Simulation summary

With DFT (PBEsol), we obtain for the (100) surface plane of AgCu6 (No. 71) (slab thickness = 5.3 Å) a D(E) averaged from about 0.2 eV below to about 0.2 eV above E_F of 0.409 states/eV per atom.
With HSE06 hybrid DFT, we obtain for the (010) surface of Na2HOBr (P21/m) (5.6 Å film) a conduction band minimum below the vacuum level of 1.73 eV.
Calculations on LaPtI (No. 164) with vdW-DF-cx yield a mean atomic volume of 32.2 Å³ per atom.
With HSE06 hybrid DFT, we obtain for the (110) surface of NaAgC2 (P4/mmm) (10.5 Å film) a mean nearest-neighbor separation of 1.807 Å, a film thickness (nucleus to nucleus) of 8.193 Å and a shortest interatomic distance d_min of 1.237 Å.
With DFT (PBEsol), we obtain for the (001) surface of TiVO4 (C2/m) (12.3 Å film) an electron work function of 5.56 eV.
Calculations on a neutral vacant fluorine site (Va_F) (10-fold site) in K2ThF6 (No. 189) (27 atoms per supercell, pure elements as reference) with DFT (PBEsol) yield an energy of formation of 6.36 eV.
Calculations on the (10-11) surface plane of NiCu (No. 166) (slab thickness = 8.5 Å) with DFT (PBEsol) yield a D(E) averaged from about 0.2 eV below to about 0.2 eV above E_F of 1.154 states/eV per atom, a spin polarization P close to the Fermi level of -62.85 % and a largest on-site spin moment of 0.500 Bohr magnetons.
Calculations on the (010) surface plane of In2VO5 (No. 63) (slab thickness = 10.7 Å) with HISS (remark: doubtful: it includes the strain energy of another functional's geometry) yield a specific surface energy of 1.32 J/m2.
Calculations on the (10-10) surface of TiNb2Ru3 (P-3m1) (3.8 Å film) with HSE06 hybrid DFT yield an electron work function of 3.93 eV.
With HSE06 hybrid DFT, we obtain for the (100) surface of FePt4 (I4/m) (6.1 Å film) a D(E) averaged from about 0.2 eV below to about 0.2 eV above E_F of 0.503 states/eV per atom, a spin polarization P close to the Fermi level of -7.84 % and a largest on-site spin moment of 3.821 Bohr magnetons.
Calculations on Te substituting for Ga in chalcopyrite CuGaSe2 (I-42d) (1 in 8) with PET-OMat-S+D3(BJ) (machine-learned potential) yield a ΔE_sub of 2.65 eV.
Calculations on K6Cd6OCl17 (C2) with HSE06 hybrid DFT yield a calculated HOMO-LUMO gap of 2.803 eV and a largest on-site spin moment of 0.892 Bohr magnetons.
With HSE06 hybrid DFT, we obtain for V4TiNbGa4 (No. 83) a mean atomic volume of 14.7 Å³ per atom.
With r2SCAN meta-GGA, we obtain for a neutral Si vacancy (10-fold site) in HfTiV8Si6 (C2) (32-atom cell, from the pure elements) an energy of formation of 3.27 eV.
With HLE16, we obtain for Ni2SiO4 spinel a largest on-site spin moment of 1.486 Bohr magnetons. In experiments on Ni2SiO4 (Pnma), the ordered moment is 2.08 μB (for Ni, 2 K, neutron powder diffraction).
With HSE06 hybrid DFT, we obtain for the (100) surface of Cu2InAlS2Se2 (C2) (13.8 Å film) an ionization potential of 5.47 eV.
Calculations on tin substituting for gallium (Sn_Ga) (site 1 of 2) in ZnGa4GeN6 (No. 8) (1 in every 12 substituted) with r2SCAN+D3(BJ)-ATM yield a ΔE_sub of 3.15 eV.
Calculations on the (010) surface plane of MnRh3Pt (No. 11) (slab thickness = 3.8 Å) with PBEsol+DMFT (remark: not the ground state) yield a calculated energy gap of 0.00 eV.
Calculations on tantalum substituting for vanadium (Ta_V) in TiAl3-type VPd3 (1 in every 8 substituted) with r2SCAN meta-GGA yield a cell length a of 3.868 Å, a c-axis length of 7.799 Å, an average of the 12 shortest interatomic distances from the doping site of 2.748 Å and a volume change per atom of 1.035 %.
Calculations on Cs3Ag3P2 (No. 166) with HSE06 hybrid DFT yield a calculated largest gap near E_F of 2.110 eV and a calculated HOMO-LUMO gap of 2.110 eV.
Calculations on Pd5Au4Ag2 (P-1) with DFT (PBEsol) yield a modulus of rigidity (Hill average) of 52.99 GPa, a Young's modulus (Voigt–Reuss–Hill average) of 144.5 GPa, a Poisson's ratio (Voigt–Reuss–Hill average) of 0.364, a longitudinal wave velocity of the polycrystalline aggregate of 4.100 km/s, a shear sound speed (polycrystalline) of 1.897 km/s and a Debye characteristic temperature from elastic data of 253.8 K.
Calculations on the (11-20) surface plane of Ti4InSiC2 (No. 187) (slab thickness = 4.6 Å) with r2SCAN meta-GGA yield a specific surface energy of 2.35 J/m2.
With MACE-MPA-0 (machine-learned potential), we obtain for VFe8 (No. 139) a modulus of rigidity (Hill average) of 91.06 GPa, a Young's modulus (Voigt–Reuss–Hill average) of 236.7 GPa, an elastic modulus C11 of 290.9 GPa, an elastic modulus C12 of 152.3 GPa, an elastic modulus C13 of 155.9 GPa and an elastic modulus C33 of 265.6 GPa.
With HLE16, we obtain for a film, in (001) orientation, of CuBiO3 (thickness: approx. 13 Å, indexing: ordered cell) a conduction band minimum below the vacuum level of 6.33 eV.
With DFT (PBEsol), we obtain for the (110) surface plane of Ra2CaSeO6 (No. 225) (slab thickness = 11.7 Å) a specific surface energy of 1.13 J/m2.
Calculations on a two-dimensional structure of SbInSeTe2 (No. 160) (2-layer-thick film) with rev-vdW-DF2 (remark: doubtful) yield an ionization potential of 4.68 eV.
With r2SCAN meta-GGA, we obtain for palladium substituting for platinum (Pd_Pt) in Pt2Ag (No. 139) (1 in every 18 substituted) a D(E) averaged from about 0.4 eV below to about 0.4 eV above E_F of 0.995 states/eV per atom.
With r2SCAN meta-GGA, we obtain for AuInTe4 (No. 2) a D(E) averaged from about 0.4 eV below to about 0.4 eV above E_F of 0.379 states/eV per atom, a modulus of rigidity (Hill average) of 15.77 GPa, a Young's modulus (Voigt–Reuss–Hill average) of 40.10 GPa, a Poisson's ratio (Voigt–Reuss–Hill average) of 0.271, a longitudinal wave velocity of the polycrystalline aggregate of 2.583 km/s and a shear sound speed (polycrystalline) of 1.447 km/s.
With r2SCAN meta-GGA, we obtain for NdIr2Ge2 (No. 129) (remark: doubtful: the cell isn't fully relaxed) a mean atomic volume of 18.3 Å³ per atom.
With DFT (PBEsol), we obtain for phosphorus substituting for nitrogen (P_N) (next to 3 Ca and 3 Zr) in Ca4Zr3TaN8 (No. 166) (1 in every 16 substituted) a ΔE_sub of 2.95 eV.
Calculations on the (110) surface plane of Hf5Pd3 (No. 123) (slab thickness = 6.9 Å) with r2SCAN+SOC yield an electron work function of 3.85 eV.
With DFT (PBEsol), we obtain for a neutral hydrogen interstitial defect (H_i) in In8P5As2Sb (No. 38) (32 atoms per supercell, pure elements as reference) (remark: doubtful) an energy of formation of 0.97 eV.